Task: estimate the a learned potential, on a structure that the potential relaxed and DFT didn't result for sodium metaborate [P63/m].
Answer: volume after relaxation with a machine-learning interatomic potential instead of DFT 12.93 Å3/atom, E_f (MLIP energy and geometry, not DFT-relaxed) -2.479 eV/atom and MLP-predicted formation energy with respect to competing phases for a structure relaxed by the MLP only, without DFT 67 meV per atom
Measurements on Na2B2O4 (R-3c) find a formation enthalpy of -1958.1 kJ/mol (298 K). Measurements on NaBO2 (R-3c) find a volume of 11.08 Å³/atom (diffraction).

Task: estimate the r2SCAN, of the electrons alone, at long wavelengths result for alpha-lithium nitridoborate.
Answer: real part of the refractive index 1.909 and Δn 0.060

Task: estimate the DFT (PBEsol) result for Sr3Si3H2 [Cmcm].
Answer: total magnetic moment per atom 0.00 μB per atom

Task: estimate the hybrid DFT (HSE06) result for inverse spinel Mg2SnO4 [Imma].
Answer: calculated energy gap 4.48 eV

Task: estimate the DFT (r2SCAN) result for HfSb [P213].
Answer: volume per atom 22.1 Å3/atom

Q: What does DFT (r2SCAN) give for Pb2Si5N8 [Pmn21]?
A: The electron density-of-states effective mass is 1.09 m₀, the electron effective mass in the lightest direction is 0.35 m₀, the electron effective mass in the heaviest direction is 2.40 m₀, the energy of the next band above the CBM at the same k-point, relative to the CBM is 0.42 eV, the hole density-of-states effective mass is 4.12 m₀ and the hole effective mass in the lightest direction is 2.18 m₀.

Q: What does DFT (r2SCAN) give for ZnMoO4·H2O [P-1]?
A: The frequency of the highest optical mode at q = 0 neglecting LO–TO splitting is 3664 cm⁻¹, the frequency of the most intense Raman mode in the 700–1400 cm⁻¹ range is 956 cm⁻¹, the differential Raman cross-section per unit volume of the most intense peak between 700 and 1400 cm⁻¹ is 302.9 10⁻⁹ per cm and steradian, the total Raman efficiency S_tot in the 700–1400 cm⁻¹ window without LO lines is 471.3 10⁻⁹ per cm and steradian and the Raman area ratio A_peak/A_total (strongest peak within 700–1400 cm⁻¹ over full spectrum) is 29 %.

Task: estimate the DFT (r2SCAN) result for TiPdSi [Pnma].
Answer: signed spin polarisation of the current (majority +, minority −) 0.0 %, lowest plasma frequency ωp along any direction 0.95 eV, maximum plasma frequency over all directions 1.17 eV, ρλ figure of merit 107.5 10⁻¹⁶ Ω m², resistivity × electron MFP, best axis 89.0 10⁻¹⁶ Ω m² and ρλ along the worst axis 123.4 10⁻¹⁶ Ω m²

Q: What does DFT (r2SCAN) give for stannite-type Cu2CdGeTe4?
A: The formation energy per atom is -0.23 eV/atom.

Task: estimate the hybrid DFT (HSE06) result for Sr3PbO4 [Fmm2].
Answer: calculated energy gap 3.38 eV

Q: What does hybrid DFT (HSE06) give for silicon disulfide [Pna21]?
A: The calculated minimum vertical gap between the valence and conduction bands is 4.31 eV.

Task: estimate the hybrid DFT (HSE06) result for CaCu2Te2 [P-3m1].
Answer: calculated energy gap 1.85 eV